With SevenNet-l3i5+D3(BJ) (machine-learned potential), we obtain for AlInO<sub>3</sub> (R3m) (+1.6% uniaxial deformation along [0001]) an E<sub>strain</sub> of 2.095 meV/atom and a tension-positive uniaxial stress of 3.811 GPa.

With r2SCAN meta-GGA, we obtain for K2NiGaF7 (Imma, orthorhombic) a magnetization M of 0.0 μB per atom.

Calculations on NiSi (P4/mmm) with RPBE yield a density of states within about 0.4 eV of the Fermi energy of 0.367 states/eV per atom.

Calculations on HfSi<sub>2</sub>O<sub>6</sub> (C222) with HSE06 hybrid DFT yield a computed minimum direct band gap of 6.929 eV.

Experimentally, Se (P3121) has a smallest direct gap of 1.95 eV (at an unstated temperature). Calculations on Se (P3<sub>1</sub>21) with r2SCAN meta-GGA yield a computed minimum direct band gap of 0.722 eV.

With PET-OMAD-S (machine-learned potential), we obtain for NbHfSr<sub>2</sub>O<sub>6</sub> (P4/mmm) (+0.75% uniaxial deformation along [110]) an atomic volume of 13 Å3/atom.

Calculations on GaAlAsSb (P3m1) with SevenNet-0+D3(BJ) (machine-learned potential) yield a minimum optical phonon frequency ω<sub>min</sub> at the Γ point (imaginary modes negative) of 25.88 cm^-1.

Calculations on Ga<sub>2</sub>ZnTe<sub>4</sub> (Fmm2) with HSE06+D3(BJ) (remark: doubtful: it includes the strain energy of another functional's geometry) yield a ΔE relative to the I-4 configuration of 7.150 meV/atom.